At the GGA-PBE level, ordered Mg0.5Cd0.5GeO2 (space group P4mm, tetragonal) shows an electron effective mass of 0.79 m_e.

At the GGA-PBE level, ordered WS1.75Se0.25 (space group P3m1, trigonal) (at 2 GPa) shows a directional harmonic mean hole mass ⟨1/mh*⟩⁻¹ of 0.712 m_e.

At the GGA-PBE level, RbGaF4 (space group I-4m2, tetragonal) (on the lattice of CsGaF4) shows a computed minimum vertical band gap of 5.326 eV.

According to MACE-MPA-0 (machine-learned potential), CaLa2ZrO6 (space group P21/c, monoclinic) has an incompressibility of 127 GPa.

According to DFT-LDA, Cs2Al2Br3F3 (space group R3m, rhombohedral) has a V/N of 24 Å^3/atom.

At the GGA-PBE level, ZrSn3S6Te2 (space group Cm) (+3.6% biaxial strain in the (001) plane, other dimensions held) shows a DOS within ~0.4 eV of EF of 0.253 states/eV per atom and a mean in-plane stress σ∥ (positive = tensile) of 1.431 GPa.

Experimentally, GaP0.2As0.8 (alloy, F-43m) has a band gap of 1.67 eV (polycrystal, 1e+17 carriers per cm³, 300 K, direct, electroreflectance). At the GGA-PBE level, Ga5PAs4 (space group R3m) shows a computed minimum vertical band gap of 0.358 eV.

At the revTPSS level, HfNb7N8 (space group Cmmm, orthorhombic) shows a DOS within ~0.4 eV of EF of 0.429 states/eV per atom.

At the PET-OMat-S (machine-learned potential) level, CoPdNi2 (space group Pmm2, orthorhombic) (+2.4% biaxial strain in the (010) plane, other dimensions held) shows an elastic strain energy of 16.63 meV atom⁻¹ and a mean in-plane stress σ∥ (positive = tensile) of 8.689 GPa.

According to GGA-PBEsol, MoFeSn (space group P63/mmc, hexagonal) (-3% biaxial strain in the (0001) plane, other dimensions held) has a DOS within ~0.2 eV of EF of 0.907 states/eV per atom, a highest spin moment of any atom of 1.804 Bohr magnetons, an elastic strain energy of 42.04 meV atom⁻¹ and a mean in-plane stress σ∥ (positive = tensile) of -15.52 GPa.

In the lab, unstrained PbSnO3 (Fd-3m) shows a volume of 15.39 Å³/atom (diffraction). According to GGA-PBEsol, PbSnO3 (space group Amm2, orthorhombic) (+0.75% biaxial strain in the (010) plane) has a V/N of 14 Å^3/atom.

At the rSCAN level, Cu (space group Fm-3m, cubic) (at 7.5 GPa) shows a DOS within ~0.2 eV of EF of 0.276 states/eV per atom and a mean magnitude of the group velocity on the Fermi surface of 11.69 10⁵ m/s.

According to GGA-PBE, Zn2PI (space group Cm, monoclinic) has a ρ of 5.204 g/cm³, an average nearest-neighbour interatomic distance of 2.543 Å, a length of lattice vector a of 6.829 Å, a b of 3.903 Å, a unit-cell edge length c of 6.918 Å and a conventional unit-cell parameter β of 92.82 °.

According to GGA-PBEsol, GeSi2 (space group I-4m2, tetragonal) (+0.5% biaxial strain in the (001) plane) has an εzz (z normal to the (001) plane) of -0.397 %.

According to rVV10, SnPtSe4 (space group P-3m1, trigonal) (-1% biaxial strain in the (0001) plane) has a DOS within ~0.2 eV of EF of 0.165 states/eV per atom, an elastic strain energy of 1.728 meV atom⁻¹ and a mean in-plane stress σ∥ (positive = tensile) of -1.187 GPa.

Experiment gives unstrained ZrSiS (tetragonal PbFCl-type, P4/nmm) a highest zone-centre phonon of 347 cm⁻¹ (single crystal, 300 K, Raman spectroscopy). At the AM05 level, ZrSiS (space group P4/nmm, tetragonal) (+1.6% uniaxial strain along [100]) (remark: without LO-TO splitting) shows a highest-frequency Γ mode without LO–TO splitting of 369 cm^-1.

At the r2SCAN meta-GGA level, La2ScAl3O9 (space group Cmmm) shows a V/N of 10 Å^3/atom.

According to GGA-PBEsol, TaWMo (space group I4mm, tetragonal) has a DOS within ~0.2 eV of EF of 0.372 states/eV per atom, a mean magnitude of the group velocity on the Fermi surface of 8.372 10⁵ m/s, an intraband plasma frequency ωp (isotropic average) of 6.993 eV, a Drude ħω_p (ab-plane component) of 7.212 eV, a Drude plasma energy ħω_p along the c axis of 6.531 eV and a ρ × λ (directional average) of 9.367 10⁻¹⁶ Ω m².

According to GGA-PBE, NaLiCu2O4 (space group P-1) has an incompressibility of 69 GPa.

According to MEAM (force field), NiPt (space group R-3m, rhombohedral) (+2% biaxial strain in the (0001) plane) has a V/N of 13 Å^3/atom.

At the PET-OMAD-S (machine-learned potential) level, PdIn2Si2 (space group P-3m1) shows a formation energy per atom of 0.0 eV per atom.

At the MACE-MPA-0 (machine-learned potential) level, CsSc2P2 (space group I4/mmm, tetragonal) (remark: doubtful: it relaxed to a cell whose proportions differ from the given one's by over 8%) shows a G_Hill of 12.99 GPa, an E_VRH of 33.85 GPa, a C11 of 53.92 GPa, a C12 of 29.96 GPa, a C13 of 15.11 GPa and a C33 of 38.71 GPa.

At the GGA-PBE level, a sheet of HfZrS4 (+1.5% biaxial strain in its plane) shows an elastic strain energy of 4.420 meV atom⁻¹ and an average in-plane stress σ2D (+ tensile, − compressive) of 1.304 N/m.

At the GGA-PBEsol level, Li2GeMoO6 (space group R-3, rhombohedral) (+4.5% shear strain between [11-20] and [1-100]) shows an average nearest-neighbour interatomic distance of 1.899 Å, a shortest center-to-vertex distance in the O coordination polyhedron of 1.868 Å and a longest O bond length in the first coordination shell of 1.992 Å.

Experimentally, ZnGeN2 (beta-NaFeO2-type orthorhombic, Pna21) has a band gap of 3.4 eV (powder, UV-vis diffuse reflectance). At the rVV10 level, ZnGeN2 (space group P-6m2) shows a computed band gap of 0.0 eV.

When unstrained CuO (C2/c) is measured, the volume is 10.13 Å³/atom (diffraction). At the GGA-PBE level, CuO (space group P42/mmc, tetragonal) (+0.75% uniaxial strain along [001]) shows a V/N of 11 Å^3/atom.

At the PBE+D3(BJ) level, ZrSnS3Se (space group P3m1, trigonal) (-1.2% biaxial strain in the (0001) plane) shows an εzz (z normal to the (0001) plane) of 0.608 %.

According to GGA-PBE, Sc2H3P3O9 (space group P63/m) (+1.2% biaxial strain in the (0001) plane) has an elastic strain energy of 0.383 meV atom⁻¹ and a mean in-plane stress σ∥ (positive = tensile) of 0.399 GPa.

At the r2SCAN meta-GGA level, a sheet of GeSe (-1.5% biaxial strain in its plane) shows a VBM depth below vacuum of 4.0 eV.

At the rev-vdW-DF2 level, Mg2CdCuO4 (space group P4mm, tetragonal) shows a V/N of 11 Å^3/atom.

According to PET-OMat-S (machine-learned potential), 15R-SiC (space group R3m) (+1.5% biaxial strain in the (0001) plane, other dimensions held) has an elastic strain energy of 8.224 meV atom⁻¹ and a mean in-plane stress σ∥ (positive = tensile) of 8.089 GPa.

In the lab, YAlO3 (P63/mmc) at ambient pressure shows a volume of 12.34 Å³/atom (diffraction). According to PET-OMat-S (machine-learned potential), YAlO3 (space group R-3, rhombohedral) (at 2 GPa) has a V/N of 11 Å^3/atom.